Calculated properties

formula; space group; case; functional; remark; result; measured
CaCu5-type LaCu5; -; -; DFT (r2SCAN); -; "basal-plane resistivity due to electron-phonon scattering at 300 K 34.22 micro-ohm cm; phonon-limited electrical resistivity ρc at 300 K 14.86 micro-ohm cm; total EPC strength λ 0.504; electron MFP at 300 K 5.025 nm"; -
D022 NbAl3; I4/mmm; at 10 GPa; DFT-PBEsol; doubtful; "basal-plane resistivity due to electron-phonon scattering at 300 K 16.11 micro-ohm cm; phonon-limited electrical resistivity ρc at 300 K 13.81 micro-ohm cm; total EPC strength λ 0.044; electron MFP at 300 K 58.21 nm"; -
Y2C; R-3m; -; DFT (r2SCAN); -; "basal-plane resistivity due to electron-phonon scattering at 300 K 45.39 micro-ohm cm; phonon-limited electrical resistivity ρc at 300 K 160.7 micro-ohm cm; total EPC strength λ 0.278; electron MFP at 300 K 4.100 nm"; resistivity = 446 μΩ cm (293 K)
rock-salt SnAs; Fm-3m; +1% uniaxial strain along [001]; DFT (r2SCAN); -; "basal-plane resistivity due to electron-phonon scattering at 300 K 9.582 micro-ohm cm; phonon-limited electrical resistivity ρc at 300 K 11.42 micro-ohm cm; total EPC strength λ 0.588; electron MFP at 300 K 9.686 nm"; unstrained SnAs (Fm-3m): resistivity = 50 μΩ cm (298 K), electron–phonon coupling constant = 0.62 (by McMillan's formula, from transport and heat capacity measurements)
fluorite-type AuIn2; -; -0.5% uniaxial strain parallel to [001]; DFT-PBEsol; -; "basal-plane resistivity due to electron-phonon scattering at 300 K 7.711 micro-ohm cm; phonon-limited electrical resistivity ρc at 300 K 7.838 micro-ohm cm; total EPC strength λ 0.391; electron MFP at 300 K 15.34 nm"; unstrained AuIn2 (Fm-3m): resistivity = 6.3 μΩ cm (273 K), resistivity = 8 μΩ cm (295 K, quoted from Jan et al.)
VNbC; P3m1, trigonal; using the TaNbC cell parameters; DFT-PBEsol; -; "basal-plane resistivity due to electron-phonon scattering at 300 K 55.10 micro-ohm cm; phonon-limited electrical resistivity ρc at 300 K 49.00 micro-ohm cm; total EPC strength λ 0.266; electron MFP at 300 K 5.582 nm"; -
TiN; -; +1.2% uniaxial strain parallel to [001]; DFT (r2SCAN); -; "basal-plane resistivity due to electron-phonon scattering at 300 K 16.81 micro-ohm cm; phonon-limited electrical resistivity ρc at 300 K 20.38 micro-ohm cm; total EPC strength λ 0.792; electron MFP at 300 K 3.530 nm"; "unstrained TiN (face-centred cubic, Fm-3m): resistivity = 21.7 μΩ cm; unstrained TiN (fcc, Fm-3m): resistivity = 21.7 μΩ cm (293 K)"
HfWN2; P-6m2, hexagonal; -; DFT-PBEsol; doubtful; "basal-plane resistivity due to electron-phonon scattering at 300 K 24.17 micro-ohm cm; phonon-limited electrical resistivity ρc at 300 K 233.2 micro-ohm cm; total EPC strength λ 0.147; electron MFP at 300 K 13.45 nm"; -
AgAl3; P-3m1, trigonal; -; DFT-PBEsol; -; "basal-plane resistivity due to electron-phonon scattering at 300 K 5.628 micro-ohm cm; phonon-limited electrical resistivity ρc at 300 K 5.465 micro-ohm cm; total EPC strength λ 0.436; electron MFP at 300 K 14.49 nm"; -
LaPt5; P6/mmm, hexagonal; -; DFT (r2SCAN); -; "basal-plane resistivity due to electron-phonon scattering at 300 K 32.70 micro-ohm cm; phonon-limited electrical resistivity ρc at 300 K 14.95 micro-ohm cm; total EPC strength λ 0.472; electron MFP at 300 K 5.037 nm"; -
L12 Ni3Ge; -; +2.4% uniaxial strain parallel to [111]; DFT (r2SCAN); doubtful; "basal-plane resistivity due to electron-phonon scattering at 300 K 39.76 micro-ohm cm; phonon-limited electrical resistivity ρc at 300 K 42.00 micro-ohm cm; total EPC strength λ 0.124; electron MFP at 300 K 9.875 nm"; -
fcc Ir; Fm-3m; +1.5% biaxial strain in the (001) plane; DFT (r2SCAN); -; "basal-plane resistivity due to electron-phonon scattering at 300 K 5.237 micro-ohm cm; phonon-limited electrical resistivity ρc at 300 K 5.432 micro-ohm cm; total EPC strength λ 0.464; electron MFP at 300 K 7.654 nm"; "unstrained Ir (Fm-3m): resistivity = 5.3 μΩ cm (293 K), electron–phonon coupling constant = 0.34 (by McMillan's formula); unstrained Ir (fcc, Fm-3m): resistivity = 4.7 μΩ cm"
Ti2AlB; P63/mmc; on the lattice of Ti2AlC; DFT-PBEsol; -; "basal-plane resistivity due to electron-phonon scattering at 300 K 26.22 micro-ohm cm; phonon-limited electrical resistivity ρc at 300 K 85.69 micro-ohm cm; total EPC strength λ 0.567; electron MFP at 300 K 3.330 nm"; -
Ag3In; P-3m1; -; DFT-PBEsol; doubtful; basal-plane resistivity due to electron-phonon scattering at 300 K 5.721 micro-ohm cm; -
TaWMo; P3m1, trigonal; -; DFT-PBEsol; -; "basal-plane resistivity due to electron-phonon scattering at 300 K 4.397 micro-ohm cm; phonon-limited electrical resistivity ρc at 300 K 4.122 micro-ohm cm; total EPC strength λ 0.213; electron MFP at 300 K 20.39 nm"; -
NbSiAs; P4/nmm, tetragonal; under biaxial strain of +2% in the (001) plane; DFT-PBEsol; -; "basal-plane resistivity due to electron-phonon scattering at 300 K 45.24 micro-ohm cm; phonon-limited electrical resistivity ρc at 300 K 44.56 micro-ohm cm; total EPC strength λ 0.195; electron MFP at 300 K 10.22 nm"; unstrained NbSiAs (P4/nmm): resistivity = 410 μΩ cm (300 K)
AlB2-type TiB2; P6/mmm, hexagonal; under biaxial strain of +2% in the (0001) plane; DFT-PBEsol; doubtful; "basal-plane resistivity due to electron-phonon scattering at 300 K 6.881 micro-ohm cm; phonon-limited electrical resistivity ρc at 300 K 7.710 micro-ohm cm; total EPC strength λ 0.093"; unstrained TiB2 (P6/mmm): resistivity = 6.6 μΩ cm (single crystal, 298 K), resistivity = 6.5 μΩ cm (single crystal, along c, 293 K)
AuCu; P4/mmm, tetragonal; using the NiCu cell parameters; DFT-PBEsol; -; "basal-plane resistivity due to electron-phonon scattering at 300 K 1.448 micro-ohm cm; phonon-limited electrical resistivity ρc at 300 K 1.168 micro-ohm cm; total EPC strength λ 0.097; electron MFP at 300 K 63.32 nm"; unstrained AuCu (Fm-3m): resistivity = 14 μΩ cm (atomically disordered)
Ag; -; under biaxial strain of +0.75% in the (001) plane; DFT-PBEsol; doubtful: the k-mesh, or the interpolation on it, may be too coarse; "basal-plane resistivity due to electron-phonon scattering at 300 K 1.644 micro-ohm cm; phonon-limited electrical resistivity ρc at 300 K 1.643 micro-ohm cm; total EPC strength λ 0.122; electron MFP at 300 K 52.49 nm"; "unstrained Ag (Fm-3m): electron–phonon coupling constant = 0.13 (recommended thermodynamic lambda); unstrained Ag (fcc, Fm-3m): resistivity = 1.6 μΩ cm (293 K), resistivity = 1.61 μΩ cm (298 K)"
Ni3Y2S2; R-3m, rhombohedral; using the Ni3In2S2 cell parameters; DFT (r2SCAN); -; "basal-plane resistivity due to electron-phonon scattering at 300 K 20.35 micro-ohm cm; phonon-limited electrical resistivity ρc at 300 K 44.73 micro-ohm cm; total EPC strength λ 0.211; electron MFP at 300 K 9.867 nm"; -
hcp Li; -; -; DFT (r2SCAN); -; "basal-plane resistivity due to electron-phonon scattering at 300 K 8.993 micro-ohm cm; phonon-limited electrical resistivity ρc at 300 K 9.238 micro-ohm cm; total EPC strength λ 0.368; electron MFP at 300 K 11.61 nm"; "Li (Im-3m): resistivity = 8.55 μΩ cm (DC); Li (phase not stated): electron–phonon coupling constant = 0.45 (point-contact (transport-like) lambda, free-electron model, point-contact spectroscopy)"
LuAuGe; P6_3mc, hexagonal; under an applied pressure of 4 GPa; DFT-PBEsol; doubtful; "basal-plane resistivity due to electron-phonon scattering at 300 K 50.13 micro-ohm cm; phonon-limited electrical resistivity ρc at 300 K 116.5 micro-ohm cm; total EPC strength λ 0.162; electron MFP at 300 K 18.97 nm"; LuAuGe (P63mc) at ambient pressure: resistivity = 90 μΩ cm (polycrystal, 300 K)
CuAl3; I4/mmm; -; DFT (r2SCAN); -; "basal-plane resistivity due to electron-phonon scattering at 300 K 4.229 micro-ohm cm; phonon-limited electrical resistivity ρc at 300 K 4.887 micro-ohm cm; total EPC strength λ 0.417; electron MFP at 300 K 14.52 nm"; -
bcc Ta; -; under biaxial strain of +1% in the (001) plane; DFT (r2SCAN); -; "basal-plane resistivity due to electron-phonon scattering at 300 K 15.24 micro-ohm cm; phonon-limited electrical resistivity ρc at 300 K 14.62 micro-ohm cm; total EPC strength λ 1.045; electron MFP at 300 K 3.252 nm"; unstrained Ta (Im-3m): resistivity = 12.5 μΩ cm, resistivity = 13.5 μΩ cm (bulk), electron–phonon coupling constant = 0.65